In₃GaSe₃S [No. 156]
functional: r2SCAN+D4
computed E_g^dir: 0.907 eV

ZnPb₃O₄ [No. 99], lattice parameters set to ZnSn₃O₄ values
functional: PBE0@PBE
computed E_g^dir: 3.617 eV

Pb₂SnTiO₆ [No. 123]
functional: GGA-PBEsol
computed E_g^dir: 2.096 eV

Ca₂SO [No. 123], lattice parameters set to Cd₂SO values
functional: GGA-PBE
computed E_g^dir: 2.075 eV

MoCl₆ [No. 229]
functional: r2SCAN+rVV10
computed E_g^dir: 1.667 eV

Ag2ZnSnS4 [I-42m], +1.5% biaxial strain in the (110) plane, other dimensions held
functional: TASK
computed E_g^dir: 1.110 eV

HfSi₂O₆ [No. 21]
functional: PBE0
computed E_g^dir: 7.541 eV

cubic diamond (carbon), -0.5% (001) biaxial strain
functional: GW (G₀W₀@PBE)
computed E_g^dir: 7.366 eV
measured: unstrained C (diamond, Fd-3m): smallest direct gap 7.12 eV (single crystal, 133 K, reflectance)

indium monosulfide (InS), 2D sheet, uniaxial strain ε_xx = +2.4%, x ∥ shortest lattice vector
functional: PBE+D3(BJ)+SOC
computed E_g^dir: 1.870 eV

Mg3Zn2O5 [R-3m], -4.5% biaxial strain in the (0001) plane, other dimensions held
functional: GGA-PBE
computed E_g^dir: 2.641 eV

NaLiNb₂O₆ [No. 146]
functional: GGA-PBE
computed E_g^dir: 3.284 eV

YSc2AlN4 [P2/m]
functional: GW (G₀W₀@PBE)
computed E_g^dir: 0.907 eV

Cd3HgTe4 [R3m]
functional: r2SCAN0
computed E_g^dir: 1.706 eV
measured: Cd0.75Hg0.25Te (alloy, F-43m): optical gap 1.03 eV (film, electrodeposited, annealed at 300 C, optical absorption)

manganese metagermanate ilmenite
functional: GGA-PBE
remark: doubtful
computed E_g^dir: 1.098 eV

MgHfO3 [C2/m], on the lattice of MgTiO3
functional: B3LYP
computed E_g^dir: 6.080 eV

ScLuO3 [P3m1], on the lattice of AlLuO3
functional: HSE
computed E_g^dir: 6.084 eV

CdZnSSe [No. 160]
functional: GGA-PBEsol
computed E_g^dir: 0.564 eV
measured: Cd0.5Zn0.5S0.5Se0.5 (wurtzite, P63mc): band gap 2.43 eV (film, 300 K, optical transmission)

GST124 (GeSb₂Te₄), 2D sheet, uniaxial strain ε_xx = +4%, x ∥ shortest lattice vector
functional: HSE
remark: doubtful: the step to a band edge, which was taken from another method's bands, may not hold here
computed E_g^dir: 0.513 eV

MoSSe [No. 156], +3% (0001) biaxial strain
functional: r²SCAN
computed E_g^dir: 0.661 eV

tantalum pentoxide (Ta₂O₅) [No. 59]
functional: HSE06@PBE
computed E_g^dir: 4.626 eV
measured: Ta2O5 (Amm2): band gap 4.0 eV (powder, diffuse reflectance)

Cd₃Hg₂ZnTe₆ [No. 156]
functional: r²SCAN
computed E_g^dir: 0.500 eV

zinc-blende silicon carbide, -2.4% [001] uniaxial strain
functional: PBE0
computed E_g^dir: 6.522 eV
measured: unstrained SiC (cubic, F-43m): smallest direct gap 6.0 eV (300 K)

orthorhombic Na2CrO4 [Cmcm]
functional: B3LYP
remark: doubtful
computed E_g^dir: 4.489 eV

LiO₄I, 2D sheet
functional: PBE+D3(BJ)
computed E_g^dir: 2.889 eV